According to DFT-PBEsol, an O-on-N substitution (O_N) in wurtzite AlN (P63mc) (substitution level 1/18) has a lattice parameter a of 3.117 angstrom, a unit-cell edge length c of 5.013 angstrom, a mean dopant–neighbour distance over the 4 closest atoms of 1.946 angstrom and a lattice volume change on a per-atom basis of 0.889 %. According to DFT-PBE, a Ga-on-Sn substitution (Ga_Sn) (site 1 of 2) in orthorhombic GeHfO8Sn2 (Cmm2) (substitution level 1/4) has a lattice parameter a of 6.676 angstrom, a b of 6.729 angstrom, a unit-cell edge length c of 6.259 angstrom, a mean dopant–neighbour distance over the 6 closest atoms of 2.038 angstrom and a lattice volume change on a per-atom basis of -1.656 %. At the DFT-PBEsol level, a Li-on-Mg substitution (Li_Mg) in rhombohedral As4Mg3Ni3 (R3m) (substitution level 1/9) shows a lattice parameter a of 7.969 angstrom, a unit-cell edge length c of 9.768 angstrom, a mean dopant–neighbour distance over the 8 closest atoms of 2.730 angstrom and a lattice volume change on a per-atom basis of -0.766 %. According to DFT-PBEsol, trigonal O3Pr2 (P-3m1) has a lattice parameter a of 3.780 angstrom, a unit-cell edge length c of 5.858 angstrom, a D_calc of 7.554 g/cc, a nearest-neighbor distance averaged over all atoms of 2.342 angstrom and a minimum distance between any two atoms of 2.277 angstrom. Experiment gives it a = 3.85, c = 6 Å (powder X-ray diffraction) and a density of 7.07 g/cm³ (hexagonal). According to DFT-PBE, orthorhombic GeSi3Sn2 (Imm2) has a lattice parameter a of 4.159 angstrom, a b of 4.175 angstrom, a unit-cell edge length c of 17.82 angstrom, a D_calc of 4.233 g/cc, a nearest-neighbor distance averaged over all atoms of 2.506 angstrom and a closest contact distance among atoms other than hydrogen of 2.439 angstrom. At the DFT-PBEsol level, a Ga-on-Zn substitution (Ga_Zn) in tetragonal ordered Mg0.5Zn0.5Te (P-4m2) (substitution level 1/8) shows a lattice parameter a of 4.425 angstrom, a unit-cell edge length c of 6.328 angstrom, a mean dopant–neighbour distance over the 4 closest atoms of 2.782 angstrom and a lattice volume change on a per-atom basis of 1.234 %. At the DFT-PBE level, hexagonal La2O3 (P-3m1) shows a lattice parameter a of 3.944 angstrom and a unit-cell edge length c of 6.192 angstrom. When it is measured, a = 3.937, c = 6.13 Å (hexagonal). At the DFT-r2SCAN level, a Ga-on-Ge substitution (Ga_Ge) in A15 GeMo3 (12.5% Ga-doped) shows a lattice parameter a of 4.940 angstrom, a mean dopant–neighbour distance over the 12 closest atoms of 2.763 angstrom and a lattice volume change on a per-atom basis of -0.020 %. According to rev-vdW-DF2, an As-on-Se substitution (As_Se) in hexagonal MoSeTe (P-6m2) (25% As-doped) has a lattice parameter a of 3.422 angstrom, a unit-cell edge length c of 13.25 angstrom, a mean dopant–neighbour distance over the 3 closest atoms of 2.566 angstrom and a lattice volume change on a per-atom basis of -1.767 %. At the DFT (LDA) level, trigonal AuGaTe2 (P3m1) shows a lattice parameter a of 4.381 angstrom, a unit-cell edge length c of 7.042 angstrom, a D_calc of 7.403 g/cc, a nearest-neighbor distance averaged over all atoms of 2.630 angstrom and a minimum distance between any two atoms of 2.583 angstrom. At the DFT-r2SCAN level, a N-on-C substitution (N_C) in rhombohedral CSi3 (R-3m) (substitution level 1/8) shows a lattice parameter a of 3.422 angstrom, a unit-cell edge length c of 34.96 angstrom, a mean dopant–neighbour distance over the 4 closest atoms of 2.049 angstrom and a lattice volume change on a per-atom basis of 0.533 %. According to DFT-r2SCAN, an In-on-Cd substitution (In_Cd) in tetragonal ordered Cd0.5Hg0.5Te (P-4m2) (25% In-doped) has a lattice parameter a of 4.678 angstrom, a unit-cell edge length c of 6.618 angstrom, a mean dopant–neighbour distance over the 4 closest atoms of 2.881 angstrom and a lattice volume change on a per-atom basis of 2.266 %. According to DFT-PBEsol, hexagonal NZr (P63/mmc) has a lattice parameter a of 3.171 angstrom, a unit-cell edge length c of 5.644 angstrom, a D_calc of 7.112 g/cc, a nearest-neighbor distance averaged over all atoms of 2.311 angstrom and a minimum distance between any two atoms of 2.311 angstrom. In the lab, NZr (cubic, Fm-3m) shows a density of 7.3 g/cm³ (293 K). According to DFT-PBE, an atomically thin sheet of BiSbSe3 has a lattice parameter a of 4.124 angstrom and a thickness d from the bottommost to the topmost atom of 6.974 angstrom. At the DFT (LDA) level, a Si-on-Ga substitution (Si_Ga) in rhombohedral ordered Ga0.5Al0.5Sb (R3m) (substitution level 1/7) shows a lattice parameter a of 4.313 angstrom, a unit-cell edge length c of 21.19 angstrom, a mean dopant–neighbour distance over the 4 closest atoms of 2.623 angstrom and a lattice volume change on a per-atom basis of 0.644 %. According to DFT-PBE, cubic In4NSb3 (P-43m) has a lattice parameter a of 6.224 angstrom, a D_calc of 5.775 g/cc, a nearest-neighbor distance averaged over all atoms of 2.499 angstrom and an average In nearest-neighbor distance of 2.283 angstrom. At the DFT-PBEsol level, tetragonal AsCo2KSb (I4mm) shows a lattice parameter a of 3.791 angstrom, a unit-cell edge length c of 14.28 angstrom, a D_calc of 5.725 g/cc, a nearest-neighbor distance averaged over all atoms of 2.523 angstrom and a minimum distance between any two atoms of 2.276 angstrom. At the rVV10 level, monoclinic Br2PtSb2Zr (Pm) shows a lattice parameter a of 6.140 angstrom, a b of 3.700 angstrom, a unit-cell edge length c of 7.224 angstrom, a D_calc of 7.010 g/cc, a nearest-neighbor distance averaged over all atoms of 2.700 angstrom and an angle β between the conventional lattice vectors a and c of 95.50 °. According to DFT-PBEsol, tetragonal CoRuSi4 (P4/mmm) has a lattice parameter a of 3.727 angstrom, a unit-cell edge length c of 5.895 angstrom, a D_calc of 5.523 g/cc, a nearest-neighbor distance averaged over all atoms of 2.322 angstrom and an avg. distance from Ru to its 8 NNs of 2.462 angstrom. At the DFT-PBEsol level, Si substituting for Ga (site 2 of 3) in Ga3AsSb2 (Cmc21) (4.17% Si) shows a lattice parameter a of 4.216 angstrom, a b of 21.89 angstrom, a unit-cell edge length c of 6.899 angstrom, a mean dopant–neighbour distance over the 4 closest atoms of 2.556 angstrom and a lattice volume change on a per-atom basis of 0.289 %. At the r2SCAN+D3(BJ) level, Ti substituting for Zr (site 1 of 2) in HfZr2S2Se2Te2 (C2) (1 in 6) shows a lattice parameter a of 6.554 angstrom, a b of 11.32 angstrom, a unit-cell edge length c of 6.490 angstrom, a mean dopant–neighbour distance over the 6 closest atoms of 2.617 angstrom and a lattice volume change on a per-atom basis of -1.545 %. According to DFT-PBEsol, trigonal AlGaInN3 (P3m1) has a lattice parameter a of 3.263 angstrom and a unit-cell edge length c of 16.09 angstrom. At the DFT-PBEsol level, a (11-20) film of AuCd (about 8 Å thick) shows a lattice parameter a of 4.639 angstrom, a b of 5.226 angstrom, a nearest-neighbor distance averaged over all atoms of 2.809 angstrom and a thickness d from the bottommost to the topmost atom of 6.223 angstrom. According to DFT-PBE, rhombohedral ordered CdS0.5Se0.5 (R-3m) has a lattice parameter a of 3.963 angstrom and a unit-cell edge length c of 19.45 angstrom. At the DFT-PBEsol level, tetragonal N3Sc2Y (I4/mmm) shows a lattice parameter a of 3.274 angstrom and a unit-cell edge length c of 13.79 angstrom. According to DFT-PBE, trigonal CN2Ti3 (P-3m1) has a lattice parameter a of 3.024 angstrom, a unit-cell edge length c of 7.405 angstrom, a D_calc of 5.199 g/cc, a nearest-neighbor distance averaged over all atoms of 2.127 angstrom and a minimum distance between any two atoms of 2.122 angstrom. According to DFT-PBEsol, orthorhombic PtSi (Pnma) has a lattice parameter a of 5.573 angstrom, a b of 3.609 angstrom and a unit-cell edge length c of 5.923 angstrom. Experiment gives it a = 5.577, b = 3.587, c = 5.916 Å (diffraction, on the paper's own axes). At the DFT-r2SCAN level, Ge substituting for In in In2AlP2Sb (I-4m2) (1 in 10) shows a lattice parameter a of 4.207 angstrom, a unit-cell edge length c of 17.88 angstrom, a mean dopant–neighbour distance over the 4 closest atoms of 2.561 angstrom and a lattice volume change on a per-atom basis of -0.446 %. According to DFT-PBE, orthorhombic CaSiSr (Pnma) has a lattice parameter a of 8.097 angstrom, a b of 4.939 angstrom, a unit-cell edge length c of 9.134 angstrom, a D_calc of 2.833 g/cc, a nearest-neighbor distance averaged over all atoms of 3.120 angstrom and a minimum distance between any two atoms of 3.044 angstrom. Experiment gives it a = 8.108, b = 4.944, c = 9.17 Å (diffraction, on the paper's own axes). According to DFT-PBEsol, orthorhombic InS has a lattice parameter a of 4.368 angstrom, a b of 10.66 angstrom, a unit-cell edge length c of 3.942 angstrom, a D_calc of 5.317 g/cc, a nearest-neighbor distance averaged over all atoms of 2.514 angstrom and a minimum distance between any two atoms of 2.514 angstrom. Experimentally, it has a = 4.443, b = 10.642, c = 3.94 Å (diffraction, on the paper's own axes) and a density of 5.18 g/cm³. According to DFT-PBEsol, Sb substituting for Ge in GeSi3 (Amm2) (under +0.75% of biaxial strain in the (11-20) plane, 1 in 8) has a lattice parameter a of 12.88 angstrom, a b of 3.882 angstrom, a unit-cell edge length c of 6.756 angstrom, a mean dopant–neighbour distance over the 4 closest atoms of 2.569 angstrom and a lattice volume change on a per-atom basis of 0.577 %. At the DFT (LDA) level, monoclinic AgAl5 (P2/m) shows a lattice parameter a of 4.845 angstrom, a b of 2.886 angstrom, a unit-cell edge length c of 6.803 angstrom, a D_calc of 4.239 g/cc, a nearest-neighbor distance averaged over all atoms of 2.784 angstrom and an angle β between the conventional lattice vectors a and c of 90.25 °.